Computed values

Mg2Mn3O8 [Pmn21] / PBE+U / magnetic moment: 0.69 μB/atom
NaBiS2 (sodium bismuth disulfide) [R-3m], +0.8% biaxial strain parallel to (0001) / PBE / energy relative to the unstrained cell: 0.783 meV/atom / mean in-plane stress, positive in tension: 0.724 GPa
chlorargyrite (silver monochloride), constrained to the NaCl lattice / MS2 / calculated smallest direct gap: 3.187 eV [measured: unstrained AgCl (Fm-3m): smallest direct gap 5.1 eV (roughly, at an unstated temperature, from the absorption edge)]
EuPbSeTe [R3m], +1.5% biaxial strain parallel to (0001) / r2SCAN+rVV10 / magnetic moment: 1.75 μB/atom